First-principles data

At the GGA-PBEsol level, BrOTi [Pmmn] shows a volume of 18.2 Å³ per atom. Experiment gives it a volume of 18.77 Å³/atom (diffraction).
At the SCAN level, CuF [F-43m] shows a volume of 13.6 Å³ per atom.
At the GGA-PBE level, tetragonal BaO4W shows a volume of 17.4 Å³ per atom.
At the r²SCAN-L level, paraelectric SbSI [Pnma] shows a volume of 31.9 Å³ per atom. Measurements on it find a volume of 29.49 Å³/atom (diffraction).
According to PET-OMat (a learned potential that was trained on PBE), at its own relaxed structure and not DFT's, hexagonal CrSi2 has a volume of 11.9 Å³ per atom. Experiment gives it a volume of 12.02 Å³/atom (diffraction).
According to r²SCAN0, EuP2Zn2 [P-3m1] has a volume of 20.2 Å³ per atom.
According to optB88-vdW, A15 IrTi3 [Pm-3n] has a volume of 15.6 Å³ per atom. When IrTi3 (Pm-3n) is measured, the volume is 15.64 Å³/atom (diffraction).
At the B3LYP level, double perovskite La2MgO6Ti shows a volume of 12.5 Å³ per atom. When it is measured, the volume is 12.10 Å³/atom (diffraction).
At the vdW-DF2 level, β-FeSe [P4/nmm] shows a volume of 22.4 Å³ per atom. As measured, it has a volume of 19.68 Å³/atom (293 K, diffraction).
According to B3LYP, double perovskite NbO6Sr2Y has a volume of 14.4 Å³ per atom. In experiments on it, the volume is 14.05 Å³/atom (293 K, diffraction).
According to HSE06+D3, full-Heusler Cu2InMn has a volume of 14.5 Å³ per atom. Experiment gives it a volume of 14.80 Å³/atom (diffraction).
According to PET-OMat (a learned potential that was trained on PBE), at its own relaxed structure and not DFT's, fluorite-type H2La [Fm-3m] has a volume of 15.1 Å³ per atom. As measured, it has a volume of 15.00 Å³/atom (diffraction).
According to rev-vdW-DF2, CdCs2Ge3S8 [P212121] has a volume of 28.1 Å³ per atom. In the lab, it shows a volume of 28.32 Å³/atom (293 K, diffraction).
At the PBE0 level, orthoferrite FeO3Sm shows a volume of 11.6 Å³ per atom. When it is measured, the volume is 11.63 Å³/atom (diffraction).
At the GGA-PBE level, cubic HgTe [F-43m] shows a volume of 36.8 Å³ per atom. In the lab, it shows a volume of 33.85 Å³/atom (diffraction).
At the RPBE level, FeB-type HfSi [Pnma] shows a volume of 17.5 Å³ per atom. Experimentally, HfSi (Pnma) has a volume of 16.97 Å³/atom (diffraction).
According to optB88-vdW, O21Se6Sr4V2 [Fdd2] has a volume of 14.9 Å³ per atom. Experimentally, it has a volume of 14.90 Å³/atom (296 K, diffraction).
At the BLYP level, rock-salt LaSe [Fm-3m] shows a volume of 30.1 Å³ per atom. Experimentally, LaSe (Fm-3m) has a volume of 27.65 Å³/atom (diffraction).
At the B3LYP level, hexagonal Mn3Ge [P63/mmc] shows a volume of 16.4 Å³ per atom.
At the SCAN level, tetragonal ADA (AsH6NO4) shows a volume of 9.2 Å³ per atom. Experimentally, AsH6NO4 (I-42d) has a volume of 9.53 Å³/atom (diffraction).
At the vdW-DF2 level, magnesite (CMgO3) shows a volume of 9.8 Å³ per atom. Experimentally, it has a volume of 9.32 Å³/atom (diffraction).
According to GGA-PBE, rhodochrosite (CMnO3) has a volume of 10.6 Å³ per atom. Experimentally, it has a volume of 10.28 Å³/atom (diffraction).
At the LAK level, Mn2Al3Si3O11(OH)3 [P21/m] shows a volume of 9.2 Å³ per atom. In experiments on Mn2Al3Si3O11(OH)3 (P21/m), the volume is 9.33 Å³/atom (diffraction).
According to HSE06+D3, orthorhombic perovskite AgNbO3 [Pbcm] has a volume of 11.9 Å³ per atom. In the lab, AgNbO3 (Pbcm) shows a volume of 12.15 Å³/atom (292 K, diffraction).
At the r²SCAN0 level, CsCl-type ITl shows a volume of 38.2 Å³ per atom. In the lab, ITl (Pm-3m) shows a volume of 36.99 Å³/atom (diffraction).
At the r²SCAN+D3 level, CdS4Tm2 [Fd-3m] shows a volume of 24.2 Å³ per atom.
According to r²SCAN+rVV10, fluorite-type Cl2Sr has a volume of 28.0 Å³ per atom. When it is measured, the volume is 28.23 Å³/atom (diffraction).
At the r²SCAN+D3 level, XA-type CoFe2Si shows a volume of 10.6 Å³ per atom.
At the vdW-DF-cx level, rutile O2Ti [P42/mnm] shows a volume of 10.4 Å³ per atom. Measurements on O2Ti (P42/mnm) find a volume of 10.39 Å³/atom (diffraction).
At the r²SCAN level, In4P6S18 [P21/c] shows a volume of 23.8 Å³ per atom. Experimentally, it has a volume of 22.39 Å³/atom (diffraction).
At the B3LYP level, helvite (Be3Mn4O12SSi3) shows a volume of 12.6 Å³ per atom. As measured, it has a volume of 12.14 Å³/atom (diffraction).
At the r²SCANh level, ISSc [Pmmn] shows a volume of 31.1 Å³ per atom.